Calculations on Ti2MoBi in I4/mmm with r2SCAN meta-GGA yield a volume per atom of 21.2 Å^3/atom.
With r2SCAN meta-GGA, we obtain for RhAuZn₂ in Fm3̄m a volume per atom of 14.3 Å^3/atom.
Calculations on PdAsSe in Pca2₁ with r2SCAN meta-GGA yield a volume per atom of 19.3 Å^3/atom. Measurements on PdAsSe (P213) find a volume of 18.87 Å³/atom (diffraction).
With HSE06+D3, we obtain for Cd₂SnS₄ in I4̄2m a volume per atom of 25.2 Å^3/atom.
With r2SCAN meta-GGA, we obtain for YHfSi in I4/mmm a volume per atom of 22.4 Å^3/atom.
Calculations on CeO in Fm-3m with DFT (PBE) yield a volume per atom of 15.5 Å^3/atom.
Calculations on NbRuAs in P6̄2m with r2SCAN meta-GGA yield a volume per atom of 15.4 Å^3/atom.
Calculations on K2Zn(SO3)2 in R-3m with r2SCAN meta-GGA yield a volume per atom of 13.6 Å^3/atom.
Calculations on CrRhSb in Pnma with r2SCAN meta-GGA yield a volume per atom of 17.7 Å^3/atom.
With r2SCAN meta-GGA, we obtain for GaF3 in R-3c a volume per atom of 11.5 Å^3/atom. Measurements on it find a volume of 11.77 Å³/atom (293 K, diffraction).
Calculations on scheelite-type CaZnF₄ with DFT (PBEsol) yield a volume per atom of 12.6 Å^3/atom. In the lab, CaZnF4 (I41/a) shows a volume of 13.00 Å³/atom (diffraction).
With r²SCAN+rVV10, we obtain for Na₃AuPo₂ in R3̄c a volume per atom of 32.4 Å^3/atom.
Calculations on Cd₂SCl₂ in P3̄m1 with r²SCAN+rVV10 yield a volume per atom of 22.8 Å^3/atom.
With r²SCAN+rVV10, we obtain for LaPdBi in P4̄m2 a volume per atom of 27.4 Å^3/atom.
Calculations on NdInTe₄ in P4/nbm with r²SCAN+rVV10 yield a volume per atom of 33.4 Å^3/atom.
Calculations on SrSbS₃ in Cc with r²SCAN+rVV10 yield a volume per atom of 28.0 Å^3/atom.
With r2SCAN meta-GGA, we obtain for Pt4AgGe in P-1 a volume per atom of 15.6 Å^3/atom.
With r2SCAN meta-GGA, we obtain for Rb₄ZrO₄ in P4̄2₁c a volume per atom of 22.3 Å^3/atom.
Calculations on TaW2B4 in Immm with r2SCAN meta-GGA yield a volume per atom of 9.8 Å^3/atom.
Calculations on TaPtSi in Pnma with r²SCAN+rVV10 yield a volume per atom of 15.0 Å^3/atom.
With r2SCAN meta-GGA, we obtain for CrAl6 in Cmcm a volume per atom of 15.7 Å^3/atom.
With r2SCAN meta-GGA, we obtain for rutile NiF2 in P42/mnm a volume per atom of 11.1 Å^3/atom. Experimentally, NiF2 (P42/mnm) has a volume of 11.11 Å³/atom (diffraction).
Calculations on Sm₂PtGe₃ in Pmm2 with r2SCAN meta-GGA yield a volume per atom of 21.6 Å^3/atom.
Calculations on Ac2ZrSe5 in Pnma with r2SCAN meta-GGA yield a volume per atom of 26.8 Å^3/atom.
Calculations on Sc₃Hf₅Sb₄ in Amm2 with r²SCAN+rVV10 yield a volume per atom of 23.4 Å^3/atom.
Calculations on ZnSiF6 in R-3 with HSE06+D3 yield a volume per atom of 11.1 Å^3/atom.
With r2SCAN meta-GGA, we obtain for full-Heusler Co₂MnGe a volume per atom of 11.5 Å^3/atom.
With r²SCAN+rVV10, we obtain for Li₂ZrI₆ in R3̄ a volume per atom of 34.0 Å^3/atom.
Calculations on K₂H₂TeO₅ in P1̄ with DFT (PBEsol) yield a volume per atom of 14.7 Å^3/atom.
With r2SCAN meta-GGA, we obtain for rubidium lead fluoride in Pnma a volume per atom of 20.8 Å^3/atom.
With r2SCAN meta-GGA, we obtain for CaAlSi in P6₃/mmc a volume per atom of 22.4 Å^3/atom.
With r2SCAN meta-GGA, we obtain for B1 cesium hydride a volume per atom of 32.5 Å^3/atom. In experiments on it, the volume is 32.40 Å³/atom (diffraction).